Computed values

bismuth manganite [R3c] was studied in AM05, where its calculated bandgap equals 0.00 eV. In the lab, BiMnO3 (monoclinic distorted perovskite, C2/c) shows a band gap of 0.9 eV (powder, soft X-ray emission and absorption).

Pb4S3Te [Pm-3m] was studied in DFT-PBEsol (remark: doubtful: the gap is so narrow that the bands may be crossed or inverted), where its calculated bandgap equals 0.03 eV.

A sheet of Mo2S3Se [C2/m] (2 layers) was studied in PBE0@PBE, where its calculated bandgap equals 2.43 eV. Experiment gives Mo2S3Se (alloy, P63/mmc) an optical gap of 1.79 eV (1 layer, photoluminescence).

Within PBE0@PBE, Cd4HgTe5 (100) [I-4] (20.5 Å film) is found to have a calculated bandgap of 1.97 eV. In experiments on bulk Cd4HgTe5 (alloy, F-43m), the band gap is 1.05 eV (300 K, optical transmission).

The (110) surface of CsCl-type RuSi [Pm-3m] (10.3 Å film) was studied in DFT-PBE, where its calculated bandgap equals 0.00 eV. Measurements on bulk RuSi (P213) find a band gap of 0.31 eV (activated resistivity).

GeSb4SnTe8 [Cm] was studied in HSE06@PBE (remark: doubtful: the step to a band edge, which was taken from another method's bands, may not hold here), where its calculated bandgap equals 0.19 eV.

AsGa3Sb2 [I-4m2] was studied in PBE+D3(BJ), where its calculated bandgap equals 0.00 eV.

Within HSE06@PBE, the (100) surface of RbO [Immm] (10.4 Å film) is found to have a calculated bandgap of 2.44 eV.

B3 magnesium telluride was studied in PBE0, where its calculated bandgap equals 3.80 eV. When it is measured, the band gap is 3.5 eV (quoted in the Experimental column of Table 1).

Within DFT-PBE, tetragonal SrTiO3 [I4/mcm] is found to have a calculated bandgap of 2.03 eV. Experiment gives it a band gap of 3.22 eV (perovskite, single crystal, 8 K, photoluminescence).

Within HSE06@PBE, HgS2Zn [P3m1] is found to have a calculated bandgap of 1.45 eV.

Within revPBE+D3(BJ), CaC2-type lutetium dicarbide (100) (8.8 Å film) is found to have a calculated bandgap of 0.00 eV. Experimentally, bulk LuC2 (I4/mmm) has a band gap of 0 eV (a metal, no gap).

Within DFT-PBE, Ni2Sb2SrTi (11-20) [R3m] (4.3 Å film) is found to have a calculated bandgap of 0.39 eV.

Within HSE06@PBE, a slab cut parallel to the (11-20) plane of CdTe2Zn (about 9 Å thick ({110} on the underlying cubic axes)) is found to have a calculated bandgap of 2.36 eV.

Within rSCAN, Au4V (110) [I4/m] (9.2 Å film) is found to have a calculated bandgap of 0.00 eV.

Within HSE06@PBE, As3Ga5InP3 [Pm] is found to have a calculated bandgap of 1.63 eV.

Within r2SCAN+D3(BJ), a 2D sheet of gallium(II) sulfide [P-6m2] (1 layer) is found to have a calculated bandgap of 2.84 eV. In experiments on GaS (2H hexagonal, P63/mmc), the band gap is 2.7 eV (few layers, 5 layers, spectroscopic imaging ellipsometry).

HfO10SnW2 [Pm] was studied in rSCAN, where its calculated bandgap equals 1.96 eV.

Within HSE06@PBE, Cd2S2SeZn (010) [Imm2] (8.3 Å film) is found to have a calculated bandgap of 2.31 eV.

C3Ta2Ti (001) [Immm] (4.7 Å film) was studied in DFT-r2SCAN, where its calculated bandgap equals 0.00 eV.

A 2D sheet of In4SSe2Te was studied in PW91, where its calculated bandgap equals 1.39 eV.

ferroelectric lithium niobate [R3c] was studied in DFT-PBE, where its calculated bandgap equals 3.50 eV. As measured, it has a band gap of 4.2 eV (trigonal, single crystal).

Within DFT-PBEsol, NNaSn [P63mc] is found to have a calculated bandgap of 1.05 eV.

Within DFT (LDA), Al3N4Sc [Pm-3m] is found to have a calculated bandgap of 1.88 eV.